Simulation summary

Q: What does r²SCAN+D3(BJ) give for CaYC4 (space group Cmmm) (+3% uniaxial strain along [001])?
A: The mean atomic volume is 14.7 A^3/atom.

Q: What does HSE give for In2Hg2Sr (space group I4/mmm)?
A: The mean atomic volume is 27.4 A^3/atom.

Q: What does r²SCAN give for ordered SnPbS1.5Se0.5 (space group Pmmm)?
A: The mean atomic volume is 26.3 A^3/atom.

Q: What does GGA-PBEsol give for ordered Sn0.75Si0.25O2 (space group Immm)?
A: The mean atomic volume is 11.1 A^3/atom.

Q: What does LDA give for CuKCl2 (space group R-3m) ((0001) biaxial strain, ε = +2%)?
A: The mean atomic volume is 32.7 A^3/atom.

Q: What does r²SCAN give for La4S2TeSeH4 (space group C2/m) (+1.5% biaxial strain in the (010) plane)?
A: The mean atomic volume is 20.2 A^3/atom.

Task: estimate the GGA-PBEsol result for SnCu7 (space group Fm-3m).
Answer: mean atomic volume 12.6 A^3/atom

Task: estimate the r²SCAN+SOC result for Pb5SrS6 (space group C2/m).
Answer: mean atomic volume 26.8 A^3/atom

Task: estimate the r²SCAN result for In3Ni3Rh3ScY2 (space group Imm2) ((010) biaxial strain, ε = -0.5%).
Answer: mean atomic volume 16.9 A^3/atom

Task: estimate the r²SCAN result for Pd3WMo2Hf6 (space group Cmmm).
Answer: mean atomic volume 18.1 A^3/atom

Q: What does SOGGA give for trigonal barium disilicide ((10-10) biaxial strain, ε = -1.5%)?
A: The mean atomic volume is 23.5 A^3/atom.
Measurements on unstrained BaSi2 (P-3m1) find a volume of 25.20 Å³/atom (diffraction).

Task: estimate the PET-OMat-S (machine-learned potential) result for triiron silicide (Fe3Si) (space group Fm-3m).
Answer: mean atomic volume 10.9 A^3/atom
Experimentally, Fe3Si (Fm-3m) has a volume of 11.34 Å³/atom (diffraction).

Q: What does r²SCAN+D3(BJ) give for gold(I) iodide (AuI) (space group Cmme)?
A: The mean atomic volume is 32.6 A^3/atom.
As measured, AuI (P42/ncm) has a volume of 32.48 Å³/atom (diffraction).

Q: What does MS-PBEl give for Ga2VTa (space group Amm2) ((001) biaxial strain, ε = +1.6%)?
A: The mean atomic volume is 15.6 A^3/atom.

Task: estimate the HSE result for chalcopyrite cadmium tin arsenide ((100) biaxial strain, ε = -1.5%).
Answer: mean atomic volume 27.9 A^3/atom

Q: What does WC give for zinc-blende indium phosphide (space group F-43m)?
A: The mean atomic volume is 25.4 A^3/atom.
When it is measured, the volume is 25.41 Å³/atom (diffraction).